Computed values

1. hcp Co (P63/mmc), (10-10) surface, 6.5 Å film: DFT (PBE) density of states within about 0.2 eV of the Fermi energy 1.000 states/eV per atom, spin polarisation near the Fermi level -71.72 %, maximum site-projected spin moment 1.805 μ_B
2. Zn<sub>4</sub>S<sub>3</sub>Se (P3m1), (11-20) slab, slab thickness = 3.8 Å: HSE06@PBE theoretical energy band gap 4.22 eV
3. MnSe (Fm-3m), (001) slab, slab thickness = 5.2 Å: MACE-MPA-0 (machine-learned potential) (remark: not the ground state) γ<sub>surf</sub> 0.20 J/m2
4. GaNbO<sub>4</sub> (Cmmm), (010) slab, slab thickness = 6.7 Å: DFT (PBE) electron affinity χ 4.30 eV
5. Hf2MoWO10 (Cm): DFT (PBEsol) (remark: doubtful: the average over energy may be far from the value at the Fermi level itself, and can even change the other way) density of states within about 0.4 eV of the Fermi energy 0.033 states/eV per atom
6. Li<sub>2</sub>BaSi (Pmmn), (100) slab, slab thickness = 7.0 Å: DFT (PBE) γ<sub>surf</sub> 0.70 J/m2
7. hcp Cd, (10-10) slab, slab thickness = 12.7 Å: WC density of states within about 0.4 eV of the Fermi energy 0.310 states/eV per atom
8. AgIn<sub>3</sub> (P6<sub>3</sub>/mmc), point defect Mn<sub>Ag</sub>, sublattice concentration 1/6: DFT (PBEsol) substitutional energy 1.21 eV
9. SnGeO<sub>4</sub> (I4<sub>1</sub>/a), (001) slab, slab thickness = 5.4 Å: DFT (r2SCAN) valence band maximum below the vacuum level 8.11 eV
10. CsICl<sub>2</sub> (R-3m), point defect Cl<sub>i</sub>[0], 32-atom supercell, referenced to the pure elements: DFT (PBEsol) (remark: doubtful: it includes the strain energy of another functional's geometry) E<sub>f</sub> 1.18 eV
11. IrCu<sub>2</sub>Al<sub>3</sub> (C2/m), point defect Zn<sub>Al</sub> (14-fold site), sublattice concentration 1/12: DFT (PBEsol) a 4.196 Å, lattice parameter b 12.57 Å, lattice parameter c 2.968 Å, mean dopant-site bond length (CN = 14) 2.743 Å, relative change in mean atomic volume -0.182 %
12. RuIr<sub>3</sub>O<sub>8</sub> (C2/m): DFT-LDA density of states within about 0.4 eV of the Fermi energy 0.452 states/eV per atom
13. nickeline (NiAs) (P63/mmc), (11-20) surface, 5.5 Å film: DFT (PBE) vacuum work function 4.82 eV
14. Ag2P2TeS5 (Cm): DFT (PBE) electron effective mass m* 1.69 mₑ
15. 6R-PbI2 (R-3m), sheet, 2 layers: PBE+D3(BJ) theoretical direct gap E<sub>g</sub>,dir 2.503 eV; vs lab value: PbI2 (P63mc): optical gap 2.58 eV (nanostructure, 3 layers, 3 nm, 4 K, exciton photoluminescence peak wavelength)
16. Li<sub>16</sub>Ta<sub>2</sub>P<sub>8</sub>O (R-3): HSE06@PBE theoretical energy band gap 2.49 eV
17. Sb8Se6Te3S3, sheet: GLLB-SC (remark: doubtful: a label or description may not fit the structure that was computed) theoretical energy band gap 1.34 eV
18. YSc<sub>2</sub>AlN<sub>4</sub> (Cm), point defect C<sub>N</sub> (next to 1 Al, 4 Sc and 1 Y), sublattice concentration 1/16: DFT (PBEsol) substitutional energy 4.20 eV
19. TaAg<sub>3</sub> (Pm-3m), (111) slab, slab thickness = 4.8 Å: DFT (PBE) theoretical energy band gap 0.00 eV
20. BaSrF<sub>4</sub> (P4/nmm), (100) slab, slab thickness = 4.2 Å: DFT (PBE) electron affinity χ 1.04 eV
21. Ta2O5 (Cmmm), (110) surface, 7.4 Å film: optB88-vdW (remark: doubtful: it includes the strain energy of another functional's geometry) γ<sub>surf</sub> 0.80 J/m2
22. ZrTiHf<sub>2</sub>C<sub>2</sub>N<sub>2</sub> (P4/mmm), point defect V<sub>Ti</sub>[0], 32-atom supercell: DFT (r2SCAN) density of states within about 0.4 eV of the Fermi energy 0.189 states/eV per atom
23. Zr<sub>3</sub>Ga<sub>2</sub> (P4/mbm), point defect Si<sub>Ga</sub>, sublattice concentration 1/12: DFT (PBEsol) density of states within about 0.4 eV of the Fermi energy 0.997 states/eV per atom
24. Sr<sub>2</sub>AlTaO<sub>6</sub> (P4/mcc): SevenNet-l3i5 (machine-learned potential) stiffness matrix element C44 103.4 GPa, largest normal-mode wavenumber at the simulation cell's Brillouin-zone center 866.8 cm-1, Poisson's ratio (Voigt–Reuss–Hill average) 0.262, polycrystalline longitudinal sound velocity 6.713 km s⁻¹, transverse acoustic velocity v<sub>T</sub> in polycrystalline form 3.814 km s⁻¹, θ<sub>D</sub> from the mean sound velocity 547.2 K